A 2D slab of Zr2Sn2SeS7 was studied in RPBE (remark: doubtful), where its ionization potential equals 6.35 eV.
In2Ga2SSe3 [P3m1] was studied in MACE-MPA-0+D3(BJ) (machine-learned potential), where its formation energy equals -0.55 eV atom⁻¹.
Within hybrid DFT (HSE06), the potassium magnesium arsenide KMgAs [P4/nmm] is found to have a calculated E_gap of 2.03 eV.
α-quartz-type CO2 was studied in DFT-PBEsol, where its a equals 4.028 angstrom, its length of lattice vector c equals 4.593 angstrom, its theoretical density equals 3.397 g/cc, its mean nearest-neighbor separation equals 1.394 angstrom and its smallest interatomic separation equals 1.394 angstrom. Measurements on CO2 (cubic, Pa-3) find a density of 1.56 g/cm³ (194 K).
intermetallic Pd2PtAu2Ag [Amm2] was studied in EAM (force field), where its average volume per atom equals 15.8 A^3/atom.
Within DFT-PBE, a sheet of InGaO2 is found to have an a of 3.223 angstrom, a mean nearest-neighbor separation of 1.991 angstrom, a thickness excluding van der Waals radii of 3.854 angstrom and an average distance d_avg from In to the 3 nearest atoms of 2.349 angstrom.
intermetallic YPtZn [I4mm] was studied in DFT (r2SCAN), where its DOS near EF (about ±0.4 eV) equals 0.365 states/eV per atom.
Within DFT (LDA), the cesium rubidium magnesium chloride CsRbMg2Cl6 [P-6m2] (remark: doubtful: it includes the strain energy of another functional's geometry) is found to have a ΔE_mix vs. P63/mmc CsMgCl3 and P63/mmc RbMgCl3 of 1.844 meV per atom.
the (0001) hcp Co surface (film thickness 10.1 Å) was studied in DFT-PBE, where its electron work function equals 4.95 eV. Measurements on the (0001) surface of Co (P63/mmc) find a work function of 5.1 eV (hcp, (0001) face, 300 K, photoemission).
Within PBE0@PBE, HfO2 [P42/nmc] is found to have a calculated direct band gap of 7.263 eV. In experiments on HfO2 (monoclinic, P21/c), the smallest direct gap is 5.61 eV (powder, 300 K, diffuse reflectance).
Within DFT-PBE, neutral antisite Mn on the Se sublattice (Mn_Se) in manganese selenide MnSe [R-3m] (28-atom supercell) is found to have an average nearest-neighbor outward relaxation at the defect site of -0.410 angstrom and a largest host-atom relaxation distance of 1.207 angstrom.
The (11-20) surface plane of lithium silver chloride LiAgCl2 [R3m] (film thickness 8.0 Å) was studied in DFT (LDA) (remark: doubtful: it includes the strain energy of another functional's geometry), where its surface energy γ equals 0.22 J m⁻².